First-principles data

compound & symmetry & system & functional & remark & result & experiment \\
\hline
trigonal InAlWO6 & P-31c, No. 163 & (0001) in-plane biaxial strain of +3% & r2SCAN+D3(BJ)-ATM & - & strain energy E$_{s}$ 23.41 meV per atom; average in-plane normal stress (+ tensile, − compressive) 11.18 GPa & - \\
RbKLi$_{2}$Se$_{2}$ & P4mm, #99 & biaxially strained by +3% in the (110) plane & MACE-MPA-0 (machine-learned potential) & - & strain energy E$_{s}$ 6.364 meV per atom; average in-plane normal stress (+ tensile, − compressive) 1.237 GPa & - \\
Cs$_{2}$PdSe$_{2}$ & Immm, #71 & - & PBEsol & - & mean atomic volume 31.1 Å^3/atom & - \\
Zr4S5Se3 & Pm & - & r2SCAN+D3(BJ) & - & density ρ 4.414 g/cm3; ⟨d$_{NN}$⟩ 2.588 Å; unit-cell parameter a 6.428 Å; length of lattice vector b 3.714 Å; c-axis length 12.01 Å; conventional unit cell angle β 90.30 ° & - \\
MgLaRu$_{2}$Ge$_{2}$ & P4mm, #99 & - & r2SCAN+rVV10 & - & enthalpy of formation -0.57 eV/atom & - \\
Pt$_{6}$CdAg$_{3}$ & Pm, #6 & biaxially strained by +1.5% in the (010) plane & LDA & - & calculated energy gap 0.00 eV & - \\
Cd$_{3}$HgS$_{2}$Te$_{2}$ & P3m1, #156 & [0001] axis strained uniaxially by -1% & r2SCAN & - & unit-cell parameter a 4.411 Å; c-axis length 14.28 Å; density ρ 5.914 g/cm3; ⟨d$_{NN}$⟩ 2.626 Å; min. Cd–1NN distance 2.538 Å; maximum first-shell Cd–neighbour separation r$_{max}$ 2.840 Å & - \\
zircon-type ZrSiO$_{4}$ & - & biaxially strained by +3% in the (110) plane & r2SCAN & - & lowest ω$_{opt}$(Γ) (< 0 if imaginary) 154.7 cm⁻¹; ε$_{∞}$ (isotropic average) 3.935; zero-frequency electronic refractive index (directional average) 1.984 & unstrained ZrSiO4 (zircon, I41/amd): electronic permittivity = 3.84 (at optical frequencies, approximate), refractive index = 1.95 (average value) \\
SnSe$_{2}$O$_{6}$ & P2$_{1}$/c, #14 & biaxially strained by -1.2% in the (100) plane & HSE06 & - & unit-cell parameter a 4.847 Å; length of lattice vector b 8.476 Å; c-axis length 7.102 Å; density ρ 4.547 g/cm3; ⟨d$_{NN}$⟩ 1.731 Å; min. O–1NN distance 1.685 Å & SnSe2O6 (P21/c): a = 4.784, b = 8.529, c = 6.943 Å (single crystal, single-crystal X-ray diffraction, on the paper's own axes); unstrained SnSe2O6 (β, monoclinic, P21/c): density = 4.68 g/cm³ (single crystal, calculated from X-ray cell) \\
Ba$_{5}$Te$_{3}$SSe & Cm, #8 & strained +3.6% in shear between [001] and [010] & HSE06 & - & ⟨d$_{NN}$⟩ 3.312 Å; min. Ba–1NN distance 3.211 Å; maximum first-shell Ba–neighbour separation r$_{max}$ 3.564 Å & - \\
Ga$_{6}$P$_{2}$AsSb$_{3}$ & P3m1, #156 & [0001] axis strained uniaxially by +3.6% & PBEsol & - & lowest ω$_{opt}$(Γ) (< 0 if imaginary) 32.64 cm⁻¹ & - \\
In$_{2}$HfN$_{3}$ & P-3m1, #164 & - & r2SCAN & doubtful: two programs disagree under PBEsol & enthalpy of formation -0.44 eV/atom & - \\